DFT results

- Ba8Ir4AlGa3 in No. 160: HSE12s volume per atom 37.5 Å³ per atom
- SnPb in No. 119: DFT (r2SCAN) volume per atom 30.1 Å³ per atom
- Ba4Zn6TlGaSn8 in I-42m: DFT (r2SCAN) volume per atom 26.6 Å³ per atom
- Pb4Mg2Ge2SeS7 in No. 42: DFT (PBEsol) volume per atom 22.3 Å³ per atom
- cadmium selenide (CdSe) in No. 136: DFT (r2SCAN) volume per atom 30.3 Å³ per atom; vs lab value: CdSe (P63mc): volume 28.05 Å³/atom (diffraction)
- LiMgLa2Rh2Si4 in No. 21: r2SCAN+SOC volume per atom 18.4 Å³ per atom
- HfZrTiPd2Ni2As4 in No. 6: DFT (r2SCAN) volume per atom 16.5 Å³ per atom
- Ti6CN3 in No. 11: DFT (r2SCAN) volume per atom 11.1 Å³ per atom